A sulfur-on-oxygen substitution (S_O) (site 3 of 3) in calciotantite (CaTa4O11) (on 1 of 22 sublattice sites) was studied in HSE, where its theoretical largest energy gap near the Fermi level equals 3.663 eV and its theoretical HOMO-LUMO gap equals 3.663 eV. Measurements on undoped CaTa4O11 (P6322) find a band gap of 4.4 eV (powder). Within GGA-PBEsol, a neutral vacant lead site (Va_Pb) (site 2 of 3) in MgPb3S3Se (space group R3m) (32-atom simulation cell) is found to have a theoretical largest energy gap near the Fermi level of 0.306 eV and a theoretical HOMO-LUMO gap of 0.000 eV.